First-principles data

Compound, Space group, Case, observed, Method, Remark, Result
CdGeO3Zn, P3m1, -, -, DFT-PBEsol, -, density of states within about 0.4 eV of the Fermi energy 0.109 states/eV per atom
ZrFe6Ge6, P6/mmm, -, "ordered moment = 1.96 μB (for Fe, 2 K, powder neutron diffraction)", DFT (LDA), -, density of states within about 0.4 eV of the Fermi energy 1.027 states/eV per atom; spin polarization ratio near the Fermi energy -34.46 %; maximum spin magnetic moment on a single atom 1.427 μ_B
Se8Si3Sn, Pmmm, -, -, BLYP, -, density of states within about 0.4 eV of the Fermi energy 0.309 states/eV per atom
Al2AsB2N3, P3m1, at the lattice parameters of Al2B2N3P, -, TPSS, -, density of states within about 0.4 eV of the Fermi energy 0.098 states/eV per atom
NiMn, P4/mmm, -, -, DFT-PBE, "doubtful: the run may have ended in a false, metastable or unconverged electronic or spin state", density of states within about 0.4 eV of the Fermi energy 0.837 states/eV per atom; maximum spin magnetic moment on a single atom 3.344 μ_B
C3TaWZr, P-3m1, uniaxial strain ε = -2.4% along [1-100], -, AM05, -, density of states within about 0.4 eV of the Fermi energy 0.321 states/eV per atom
HfN3NbTi, P-3m1, "uniaxial [0001] strain of +3%, laterally clamped", -, DFT-PBEsol, -, "density of states within about 0.4 eV of the Fermi energy 0.408 states/eV per atom; strain-induced change in total energy 12.72 meV/atom; σ (uniaxial, tension positive) 12.86 GPa"
Co6Fe7Ni, P2/m, "(001) biaxial strain, ε∥ = +1%, ε⊥ = 0", -, revPBE, -, density of states within about 0.4 eV of the Fermi energy 0.750 states/eV per atom; spin polarization ratio near the Fermi energy -61.92 %; maximum spin magnetic moment on a single atom 2.823 μ_B